Simulation summary

orthorhombic BiNiZr [Cmcm, no. 63] by SCAN+rVV10 => volume per atom 21.4 Å³/atom
tetragonal HfSc2MgO [P4/mmm, no. 123] by MACE-MPA-0 (machine-learned potential) => volume per atom 18.4 Å³/atom
tetragonal AlVO4 (aluminium vanadate) [I41/amd, no. 141] by HSE06 => volume per atom 10.8 Å³/atom
orthorhombic VBa2O3H [Immm, no. 71] by PBEsol (remark: doubtful: it relaxed to a cell whose proportions differ from the given one's by over 8%) => volume per atom 14.4 Å³/atom
monoclinic Au3I2ClBr6 [C2/m, no. 12] by r2SCAN => volume per atom 31.7 Å³/atom
trigonal S (sulphur) [P3221, no. 154] by r2SCAN+D3(BJ) => volume per atom 23.8 Å³/atom [experiment: S (Fddd): volume 25.76 Å³/atom (298 K, diffraction)]
tetragonal Pd9Fe7 [I4/mmm, no. 139] by SevenNet-0 (machine-learned potential) (remark: not the ground state; doubtful: it relaxed to a cell whose proportions differ from the given one's by over 8%) => volume per atom 14.1 Å³/atom
γ-Ta2Ba4O9 [P63/m, no. 176], at 4 GPa by r2SCAN => volume per atom 17.0 Å³/atom [experiment: Ta2Ba4O9 (P63/m) at ambient pressure: volume 17.83 Å³/atom (diffraction)]